Relaxed structures from a DFT study of Ba on Al's site in AlN (P63mc)

They can include metastable forms and reference structures, such as a clean host or a free molecule. Learned potentials proposed many of the starting structures, and made any amorphous part.

A periodic cell (Al31BaN32, charge +1), relaxed in HSE06 with forces of up to 0.21 eV/Å left:
64
Lattice="7.7677 2.6908 -4.9791 -1.5535 8.0724 -4.9791 7.7677 2.6908 4.9791" pbc="T T T"
N 4.664 9.911 -8.062
N 7.776 9.885 -8.057
Al 3.105 8.974 -7.453
Al 6.22 8.994 -7.463
N 7.761 6.632 -5.684
N 4.689 6.27 -5.556
N 3.178 8.971 -5.574
N 9.351 9.026 -5.574
N 6.198 9.055 -5.582
N 10.836 11.616 -5.584
Al 3.116 7.183 -4.994
Al 9.321 7.248 -4.997
Al 6.206 7.281 -4.993
Al 7.776 9.847 -4.965
Al 4.669 9.862 -4.958
Al 10.871 9.862 -4.965
Al 12.368 12.43 -4.961
Ba 7.615 4.408 -4.918
N 1.583 4.503 -3.092
N 4.675 4.486 -3.075
N 10.873 4.481 -3.077
N 3.109 7.171 -3.101
N 6.219 7.181 -3.074
N 9.295 7.177 -3.086
N 12.363 7.212 -3.1
N 4.654 9.83 -3.093
N 7.768 9.836 -3.094
N 10.874 9.883 -3.069
N 13.939 9.906 -3.093
Al 3.091 3.586 -2.473
Al -0.008 3.68 -2.513
N 7.776 4.497 -2.521
Al 1.568 6.281 -2.483
Al 4.658 6.295 -2.497
Al 10.84 6.279 -2.505
Al 3.108 8.948 -2.5
Al 6.216 8.987 -2.487
Al 9.329 8.977 -2.485
Al 12.422 8.987 -2.48
Al 9.425 3.537 -2.36
Al 7.762 6.405 -2.361
Al 6.112 3.547 -2.321
N 13.503 6.017 -0.784
N 1.855 0.734 -0.707
N 3.092 3.591 -0.584
N 4.654 6.299 -0.604
N 10.796 6.25 -0.612
N 9.372 8.911 -0.596
N 6.215 9.004 -0.582
N 6.176 3.608 -0.461
N 9.32 3.59 -0.492
N 7.74 6.307 -0.492
Al 3.175 1.775 -0.018
Al 4.602 4.528 0.012
Al 10.885 4.488 0.017
Al 6.176 7.204 0.02
Al 9.315 7.172 0.027
Al 12.256 7.2 0.017
Al 7.851 9.826 -0.015
Al 7.763 4.501 0.071
N 10.911 4.513 1.881
N 7.748 4.492 2.01
Al 6.129 3.562 2.326
Al 9.39 3.557 2.461

A periodic cell (Al31BaN32, charge +1), relaxed in DD-RSH-CAM with forces of up to 0.15 eV/Å left:
64
Lattice="7.7677 2.6908 -4.9791 -1.5535 8.0724 -4.9791 7.7677 2.6908 4.9791" pbc="T T T"
N 4.663 9.911 -8.063
N 7.778 9.885 -8.056
Al 3.105 8.972 -7.455
Al 6.22 8.998 -7.462
N 7.761 6.639 -5.687
N 4.687 6.27 -5.558
N 3.18 8.969 -5.575
N 9.349 9.028 -5.576
N 6.198 9.054 -5.58
N 10.837 11.618 -5.584
Al 3.116 7.182 -4.991
Al 6.205 7.28 -4.994
Al 9.32 7.253 -4.999
Al 7.776 9.85 -4.964
Al 4.669 9.863 -4.959
Al 10.869 9.863 -4.967
Al 12.366 12.426 -4.96
Ba 7.62 4.412 -4.908
N 1.581 4.503 -3.093
N 4.672 4.486 -3.073
N 10.871 4.479 -3.077
N 3.111 7.173 -3.099
N 6.218 7.184 -3.073
N 9.294 7.175 -3.087
N 12.363 7.209 -3.099
N 4.652 9.833 -3.094
N 7.768 9.834 -3.094
N 10.874 9.881 -3.07
N 13.938 9.91 -3.094
Al 3.088 3.586 -2.473
Al -0.01 3.683 -2.516
N 7.774 4.498 -2.524
Al 1.571 6.28 -2.484
Al 4.659 6.296 -2.495
Al 10.838 6.278 -2.504
Al 3.108 8.949 -2.499
Al 6.214 8.989 -2.487
Al 9.329 8.975 -2.486
Al 12.422 8.986 -2.482
Al 9.424 3.536 -2.356
Al 7.76 6.406 -2.36
Al 6.111 3.547 -2.322
N 13.502 6.02 -0.783
N 1.867 0.727 -0.712
N 3.091 3.589 -0.584
N 4.654 6.298 -0.602
N 10.798 6.251 -0.609
N 9.373 8.91 -0.598
N 6.214 9.005 -0.582
N 6.176 3.608 -0.464
N 9.322 3.59 -0.492
N 7.74 6.307 -0.495
Al 3.18 1.771 -0.018
Al 4.601 4.527 0.013
Al 10.884 4.488 0.019
Al 6.178 7.203 0.021
Al 9.313 7.172 0.026
Al 12.253 7.202 0.02
Al 7.854 9.822 -0.015
Al 7.763 4.502 0.073
N 10.91 4.513 1.882
N 7.749 4.491 2.01
Al 6.129 3.563 2.324
Al 9.394 3.553 2.458
